According to r²SCAN, a neutral O vacancy (Vac_O) (site 1 of 4) in VP2O7 in P1 (40-site supercell) has a total spin moment ms of the cell of 6 μB and a largest single-site spin moment (m_max) of 1.544 μB.
At the HSE level, a (010)-oriented surface of Pb4O2SBr2 in C2/m (4.1-Å-thick slab) shows a calculated energy band gap of 3.1 eV.
According to WC, substitutional W on the Pd site (W_Pd) in A15 V3Pd (1 in every 8 substituted) (remark: doubtful: it includes the strain energy of another functional's geometry) has a ΔE_sub of 0.2 eV.
At the TPSS level, hexagonal-diamond Ge in P6_3/mmc shows a calculated energy band gap of 0.0 eV.
According to r²SCAN+D3(BJ)-ATM, Cs2WBr6 in Fm-3m has an average volume per atom of 34 A^3/atom. In the lab, it shows a volume of 34.34 Å³/atom (diffraction).
According to HISS, a (10-10)-oriented surface of heterogenite-3R (HCoO2) (8.2-Å-thick slab) has a calculated energy band gap of 0.0 eV.
According to r²SCAN, neutral antisite Al on the Ga sublattice (AlGa) (site 3 of 3) in GaAlPSb in P3m1 (48-site supercell) has an average nearest-neighbor outward relaxation at the defect site of 0.006 angstrom and a maximum host-atom displacement of 0.021 angstrom.
According to r²SCAN, a neutral Pt vacancy (next to 8 Al, 1 Ni, 4 Pt and 1 Ru) in RuPt2Ni2Al5 in P4mm (40-atom cell, from the pure elements) has an E_f of 1.9 eV.
According to r²SCAN, substitutional Ca on the Y site (CaY) in YGa3 in Pm-3m (1 in every 8 substituted) has a ΔE_sub of 1.1 eV.
According to DD-r²SCANH, α-TeO2 in P4_12_12 has a calculated largest gap near EF of 4.793 eV and a calculated energy separation between the highest filled and lowest empty states of 4.793 eV. In experiments on it, the optical gap is 3.75 eV (α).
According to PET-OMat-S (machine-learned potential), Ga substituting for Cd in Ag2CdSiS4 in Pmn21 (1 in 4) has a ΔE_sub of 0.6 eV.
At the r²SCAN+rVV10 level, a neutral N vacancy (VN) (site 2 of 6) in ScAl5N6 in P3m1 (pure-element reservoirs, 48-atom supercell) shows an E_f of 4.5 eV.
At the MACE-MPA-0 (machine-learned potential) level, Zr2FePtSb2 in I-42d shows an average volume per atom of 20 A^3/atom.
According to GGA-PBEsol, a (010)-oriented surface of Zr2Co2Al in Immm (10.4-Å-thick slab) has a surface energy γ of 2.3 J/m^2.
At the GGA-PBEsol level, a (001)-oriented surface of Ru5Ir6Co in Immm (5.7-Å-thick slab) shows a surface energy γ of 3.5 J/m^2.
According to r²SCAN, Co4Pt3 in I4/mmm has a unit-cell parameter a of 2.673 angstrom, a lattice parameter c of 25.23 angstrom, a density of 15.12 g cm⁻³, an average nearest-neighbor distance ⟨dNN⟩ of 2.527 angstrom and a shortest interatomic distance d_min of 2.447 angstrom.
At the r²SCAN level, a (110)-oriented surface of AuCu2 in I4/mmm (8.6-Å-thick slab) shows a surface energy γ of 1.2 J/m^2.
According to HSE, BeHg4Se3TeS in C2 (remark: doubtful: it includes the strain energy of another functional's geometry) has an energy relative to the composition-weighted average of BeHg4Se3Te2 and BeHg4Se3S2 in their Imm2 forms of -0.223 meV atom⁻¹.
At the HSE level, substitutional O on the F site (OF) in KFeFCl2 in P4/mmm (1 in every 6 substituted) (remark: doubtful) shows a calculated largest gap near EF of 1.361 eV.
At the r²SCAN level, a neutral In self-interstitial (In_i) in Ca2AgIn5 in I4/mmm (pure-element reservoirs, 32-atom supercell) (remark: doubtful: a reported test of magnetic order or of stability may not show what is said of it) shows an E_f of -0.7 eV.
At the SevenNet-0 (machine-learned potential) level, SrCa4Bi2O2 in Pmm2 shows a bulk modulus of 45 GPa.
According to r²SCAN+SOC, a (101)-oriented surface of AgPbSeF in P4/nmm (11.2-Å-thick slab) has a calculated minimum direct energy gap of 1.198 eV.
According to rev-vdW-DF2, a 2D sheet of PtSSe in P-3m1 (1 ML) has a calculated energy band gap of 1.5 eV.
At the N12 level, the (101) surface of Mg5Pt3 in I4/mcm (9.4 Å film) (remark: doubtful) shows a D(E) averaged from about 0.2 eV below to about 0.2 eV above EF of 0.428 states/eV per atom.